BaInGe in P3m1 by GGA-PBEsol => volume 30.5 Å³/atom
Al$_4$N$_3$P in P3m1, No. 156 by DFT-LDA => density of states within about 0.2 eV of the Fermi level 0.086 states/eV per atom
AgAl$_2$AsSe$_2$ in I$\bar{4}$m2, No. 119 by BEEF-vdW => volume 25.2 Å³/atom
rhombohedral beta-CuCNS by HSE06 hybrid DFT => calculated smallest direct gap 3.787 eV; vs measured: CuCNS (rhombohedral beta-CuCNS, R3m): smallest direct gap = 3.84 eV (film, UV-vis absorption)
BeAg2GeS4 in I-4 by r2SCAN meta-GGA => static dielectric constant 9.1
ScGe2 in Cmcm, +2.4% uniaxial strain along [001] by DFT-LDA => density of states within about 0.2 eV of the Fermi level 0.367 states/eV per atom, energy relative to the unstrained cell 5.155 meV/atom, uniaxial stress, positive in tension 3.970 GPa
TaW2ReP4 in P-6m2 by GGA-PBEsol => lowest optical phonon at the zone centre (negative if imaginary) 95.19 cm⁻¹, resistivity from phonons at 300 K (in the basal plane) 27.00 μΩ cm, electron-phonon coupling constant λ 0.469, electrons' mean free path at 300 K 5.284 nm
GaAl3N4 in Cm by GGA-PBEsol => transverse speed of sound in a polycrystal 5.378 km/s, elastic Debye temperature 807.6 K
TiAg in Pmma, No. 51, (010) plane strained biaxially by -2.4% by HSE03 => density of states within about 0.2 eV of the Fermi level 0.592 states/eV per atom, spin polarisation near the Fermi level -10.40 %, largest spin moment on one atom 1.246 μB, mean in-plane stress, positive in tension -4.597 GPa
In5Ga2Sb5As2 in R3m, at 3 GPa by SevenNet-0 (machine-learned potential) => lowest optical phonon at the zone centre (negative if imaginary) 17.01 cm⁻¹
InGa$_5$Sb$_6$ in R3, No. 146, (0001) plane strained biaxially by +2%, remaining dimensions unchanged by rMS-RPBEl => energy relative to the unstrained cell 9.172 meV/atom, mean in-plane stress, positive in tension 2.194 GPa
Sn4PbGeSi2 in Cm, -1.5% biaxial strain in the (001) plane by r2SCAN meta-GGA => volume 29.4 Å³/atom